Simulation summary

| Compound | Symmetry | Case | Functional | Volume [Å³ per atom] | experimental value |
|---|---|---|---|---|---|
| hexagonal ZnSnN$_2$ (zinc tin nitride) | P$\bar{6}$m2, #187 | - | PBEsol+D3(BJ) | 14.1 | - |
| hexagonal Ga$_2$NBr | P$\bar{6}$m2, #187 | - | r2SCAN+rVV10 | 21.1 | - |
| Ba2AsVO6 | Amm2 | - | DFT-PBEsol | 16.3 | - |
| trigonal Ga$_2$InScO$_6$ | P3m1, #156 | under 4 GPa pressure | DFT-PBEsol | 11.3 | - |
| AlSb | F-43m | -0.8% uniaxial strain along [110] | r2SCAN+rVV10 | 29.2 | unstrained AlSb (F-43m): volume = 28.86 Å³/atom (diffraction) |
| cubic ordered SrZr$_{0.5}$Ti$_{0.5}$O$_3$ | Fm$\bar{3}$m, #225 | uniaxial strain ∥ [001]: -2% | MACE-MPA-0 (machine-learned potential) | 13.3 | - |
| monoclinic Mo$_3$W$_2$Ta$_2$ | C2/m, #12 | under biaxial strain of -1.6% in the (001) plane | DFT (r2SCAN) | 16.1 | - |
| Ti8CN3 | C222 | +3.6% biaxial strain in the (001) plane | DFT-PBEsol | 13.1 | - |